Calculated properties

Task: estimate the DFT-PBE result for tetragonal ZnSr₂N₂ (I4/mmm) (-1% isotropic strain within the (001) plane) (remark: without LO-TO splitting).
Answer: highest-frequency Γ mode without LO–TO splitting 631 cm⁻¹

Task: estimate the SevenNet-l3i5 (machine-learned potential) result for rhombohedral ZrGe₅N₈ (R-3m) (remark: without LO-TO splitting).
Answer: highest-frequency Γ mode without LO–TO splitting 776 cm⁻¹

Task: estimate the EAM (force field) result for CuAl (Pm-3m) (remark: without LO-TO splitting).
Answer: highest-frequency Γ mode without LO–TO splitting 240 cm⁻¹

Q: What does EAM (force field) give for monoclinic CuNi₂Co (C2/m) (remark: without LO-TO splitting)?
A: The highest-frequency Γ mode without LO–TO splitting is 313 cm⁻¹.

Task: estimate the PET-OMAD-S (machine-learned potential) result for monoclinic Bi₅Sb₃S₁₂ (Pm) (remark: without LO-TO splitting).
Answer: highest-frequency Γ mode without LO–TO splitting 297 cm⁻¹

Q: What does PBE+D3(BJ) give for Al2PCl2Br (P2/m) (remark: without LO-TO splitting)?
A: The highest-frequency Γ mode without LO–TO splitting is 539 cm⁻¹.

When K2CaC2O6 (R-3m) is measured, the highest zone-centre phonon is 1401 cm⁻¹ (Raman spectroscopy).
Q: What does DFT-PBEsol give for K2CaC2O6 (R-3m) (remark: without LO-TO splitting)?
A: The highest-frequency Γ mode without LO–TO splitting is 1419 cm⁻¹.

Task: estimate the PET-OMat-S (machine-learned potential) result for hexagonal ordered PdNiGe₀.₅Si₀.₅ (P-6m2) (remark: without LO-TO splitting).
Answer: highest-frequency Γ mode without LO–TO splitting 308 cm⁻¹